Simulation summary

[r2SCAN] orthorhombic NaNiUSe₃ (Cmcm, No. 63): volume = 23.8 Å³/atom
[r2SCAN] Am2BN2I (P21/m): volume = 22.5 Å³/atom
[r2SCAN] Ti6RhGa5 (Immm): volume = 15.4 Å³/atom
[r2SCAN] monoclinic RhPt₃B₂ (C2/m, No. 12): volume = 12.8 Å³/atom
[r2SCAN] hexagonal Sr₃AuIn₃Ge₂ (P-62m, No. 189): volume = 26.1 Å³/atom
[r2SCAN] monoclinic Bi₂₅VO₄₀ (C2, No. 5): volume = 16.6 Å³/atom
[r2SCAN] Ba2Fe4AsP3 (Amm2): volume = 19.9 Å³/atom
[r2SCAN] hexagonal Sc₆AlSn₂ (P-62m, No. 189): volume = 23.5 Å³/atom
[r2SCAN+U] tetragonal FeGa₂O₄ (I4₁/amd, No. 141): volume = 10.6 Å³/atom
[r2SCAN+rVV10] monoclinic C₄H₇N₃O₃ (P2₁/c, No. 14): volume = 8.7 Å³/atom; vs measured: volume 9.28 Å³/atom (173 K, diffraction)
[r2SCAN+rVV10] monoclinic Rb₃CePr₂S₆ (C2/m, No. 12): volume = 29.6 Å³/atom
[r2SCAN+rVV10] SrPtTe (P63/mmc): volume = 26.1 Å³/atom